Simulation summary

| Compound | Space group | System | Functional | Volume per atom [Å3/atom] | measured |
|---|---|---|---|---|---|
| Sr4ZrPb3O12 | #2 | (010)-plane biaxial strain: -0.8% | DFT-r2SCAN | 14.4 | - |
| PdCu2Sn2 | #187 | - | PET-MAD-S 1.6 (machine-learned potential) | 18.0 | - |
| W2AgRh | #25 | - | HSE12 | 15.1 | - |
| hexagonal ZnTe | #186 | - | DFT-r2SCAN | 28.6 | volume = 27.59 Å³/atom (diffraction) |
| Ti6MoWGe4 | C2/m | - | vdW-DF3-opt2 | 15.4 | - |
| CuInW2O8 | C2/c | - | HSEsol | 11.4 | volume = 11.68 Å³/atom (diffraction) |
| In4GaP4Sb | #44 | - | DFT (LDA) | 25.3 | - |
| SrLaAu2P2 | #164 | -3.6% strain applied along the [11-20] axis | WC | 22.1 | - |